DFT results

| compound | space group | system | functional | result | experiment |
|---|---|---|---|---|---|
| BaMgCuAs2 | I-4m2 | neutral Ba vacancy, 25-atom cell | LDA | DOS within ~0.4 eV of E$_{F}$ 0.542 states/eV per atom | - |
| Pt$_{6}$Mg$_{5}$Ca | Cmmm, No. 65 | - | r²SCAN | DOS within ~0.4 eV of E$_{F}$ 0.229 states/eV per atom | - |
| In$_{5}$RbS$_{8}$ | C2/m, No. 12 | Se substituting for S ($\mathrm{Se_{S}}$) (site 4 of 4), on 1 of 16 sublattice sites | r²SCAN | lattice parameter along the a axis 19.28 Å; cell length b 3.893 Å; cell parameter along the c axis 9.371 Å; average of the 3 shortest interatomic distances from the doping site 2.671 Å; relative change in volume per atom 1.157 % | - |
| NdTe$_{2}$ (neodymium ditelluride) | P4/nmm, No. 129 | - | optPBE-vdW | atomic volume 31.7 Å^3/atom | volume = 29.30 Å³/atom (diffraction) |